First-principles data

1. Ba2CaMgSe6Zn2 (C2/m): r2SCAN meta-GGA (remark: without LO-TO splitting) highest phonon wavenumber at q = 0 (without LO–TO splitting) 254 1/cm
2. Cs2H5KOZr (I4mm), uniaxial [100] strain of +1%, laterally clamped: GGA-PBEsol (remark: without LO-TO splitting) highest phonon wavenumber at q = 0 (without LO–TO splitting) 1432 1/cm
3. ZrTa2Rh9 intermetallic (P-3m1), uniaxially strained by +1% along [11-20]: PET-OMat-S (machine-learned potential) (remark: without LO-TO splitting) highest phonon wavenumber at q = 0 (without LO–TO splitting) 235 1/cm
4. BeMg3SeTe3 (Pmm2): r2SCAN meta-GGA (remark: without LO-TO splitting) highest phonon wavenumber at q = 0 (without LO–TO splitting) 429 1/cm
5. CdHg3ZnSe5 (cadmium mercury zinc selenide) (R3m): Stillinger-Weber (force field) (remark: without LO-TO splitting) highest phonon wavenumber at q = 0 (without LO–TO splitting) 309 1/cm
6. KBa2InBr6 (R3): GGA-PBEsol (remark: without LO-TO splitting) highest phonon wavenumber at q = 0 (without LO–TO splitting) 130 1/cm
7. ordered InP0.8Sb0.2 (Cm), uniaxially strained by +1% along [100]: r2SCAN meta-GGA (remark: without LO-TO splitting) highest phonon wavenumber at q = 0 (without LO–TO splitting) 326 1/cm
8. Au2AgZn intermetallic (Pm): r2SCAN meta-GGA (remark: without LO-TO splitting) highest phonon wavenumber at q = 0 (without LO–TO splitting) 184 1/cm
9. In4AsPSb2 (Cm), +1.2% shear strain between [010] and [100]: r2SCAN meta-GGA (remark: without LO-TO splitting) highest phonon wavenumber at q = 0 (without LO–TO splitting) 301 1/cm
10. MnFe2Co3 (P4/mmm), +1.2% biaxial strain in the (110) plane: r2SCAN meta-GGA (remark: without LO-TO splitting) highest phonon wavenumber at q = 0 (without LO–TO splitting) 316 1/cm
11. Al2CaF2O8Si2Sr (C2), biaxial ε∥ = -2.25%, (010) plane: r2SCAN meta-GGA (remark: without LO-TO splitting) highest phonon wavenumber at q = 0 (without LO–TO splitting) 981 1/cm
12. HfSnO4 (hafnium tin oxide) (Pmmm): r2SCAN meta-GGA (remark: without LO-TO splitting) highest phonon wavenumber at q = 0 (without LO–TO splitting) 805 1/cm
13. AlIn3P3Sb (Pmm2): optB88-vdW (remark: without LO-TO splitting) highest phonon wavenumber at q = 0 (without LO–TO splitting) 378 1/cm
14. HfTaNb2N4 (hafnium tantalum niobium nitride) (P4mm): PET-OMat-S (machine-learned potential) (remark: without LO-TO splitting) highest phonon wavenumber at q = 0 (without LO–TO splitting) 578 1/cm
15. ordered Ba0.25Sr0.75S (P4/mmm): GGA-PBEsol (remark: without LO-TO splitting) highest phonon wavenumber at q = 0 (without LO–TO splitting) 251 1/cm
16. Ta5Pt intermetallic (C2/m), +1.5% (100) biaxial strain, out-of-plane dimension fixed: EAM (force field) (remark: without LO-TO splitting) highest phonon wavenumber at q = 0 (without LO–TO splitting) 154 1/cm
17. Ca2AgInTe4 (calcium silver indium telluride) (I-42m): r2SCAN meta-GGA (remark: without LO-TO splitting) highest phonon wavenumber at q = 0 (without LO–TO splitting) 201 1/cm
18. AlAs3In3Sb (Pm): r2SCAN meta-GGA (remark: without LO-TO splitting) highest phonon wavenumber at q = 0 (without LO–TO splitting) 325 1/cm
19. TaWB (tantalum tungsten boride) (Cmcm): GGA-PBEsol (remark: without LO-TO splitting) highest phonon wavenumber at q = 0 (without LO–TO splitting) 621 1/cm
20. Sr2NaLaIr (P4/mmm): BLYP (remark: without LO-TO splitting) highest phonon wavenumber at q = 0 (without LO–TO splitting) 147 1/cm
21. Hg2S2Te3Zn3 (Imm2), uniaxially strained by +2% along [100]: Stillinger-Weber (force field) (remark: without LO-TO splitting) highest phonon wavenumber at q = 0 (without LO–TO splitting) 408 1/cm
22. B2CaIn2O7 (R32), at 2 GPa: r2SCAN meta-GGA (remark: without LO-TO splitting) highest phonon wavenumber at q = 0 (without LO–TO splitting) 1276 1/cm
23. Sr3Sc2Li2O5Se2 (I4/mmm): MACE-MPA-0 (machine-learned potential) (remark: without LO-TO splitting) highest phonon wavenumber at q = 0 (without LO–TO splitting) 698 1/cm
24. Al3GaP3Sb (Cm), uniaxially strained by -1% along [010]: r2SCAN meta-GGA (remark: without LO-TO splitting) highest phonon wavenumber at q = 0 (without LO–TO splitting) 424 1/cm
25. Na2CdO2 (sodium cadmium oxide) (I4/mmm): PET-OMat-S (machine-learned potential) (remark: without LO-TO splitting) highest phonon wavenumber at q = 0 (without LO–TO splitting) 605 1/cm
26. Cd2Mg2SSe3 (P3m1): PET-MAD-S 1.6+D3(BJ) (machine-learned potential) (remark: without LO-TO splitting) highest phonon wavenumber at q = 0 (without LO–TO splitting) 365 1/cm
27. B4P3Sb (Amm2): GGA-PBEsol (remark: without LO-TO splitting) highest phonon wavenumber at q = 0 (without LO–TO splitting) 787 1/cm
28. rutile-type ZrO2 (P42/mnm), at 2 GPa: PET-OMat-S (machine-learned potential) (remark: without LO-TO splitting) highest phonon wavenumber at q = 0 (without LO–TO splitting) 757 1/cm [expt.: ZrO2 (monoclinic, P21/c) at ambient pressure: highest zone-centre phonon 753 cm⁻¹ (powder, Raman spectroscopy)]
29. Cs2CdS2 (cesium cadmium sulfide) (Ibam), biaxial ε∥ = +1.6%, (010) plane: GGA-PBEsol (remark: without LO-TO splitting) highest phonon wavenumber at q = 0 (without LO–TO splitting) 264 1/cm
30. AgBSe2 (Cc), at 4 GPa: r2SCAN meta-GGA (remark: doubtful: this method may have relaxed the cell to another structure than the given one; without LO-TO splitting) highest phonon wavenumber at q = 0 (without LO–TO splitting) 823 1/cm
31. CoPt8 intermetallic (I4/mmm), +1.5% (001) biaxial strain, out-of-plane dimension fixed: GGA-PBEsol (remark: without LO-TO splitting) highest phonon wavenumber at q = 0 (without LO–TO splitting) 171 1/cm
32. MnRuAl intermetallic (P4/nmm): r2SCAN meta-GGA (remark: without LO-TO splitting) highest phonon wavenumber at q = 0 (without LO–TO splitting) 383 1/cm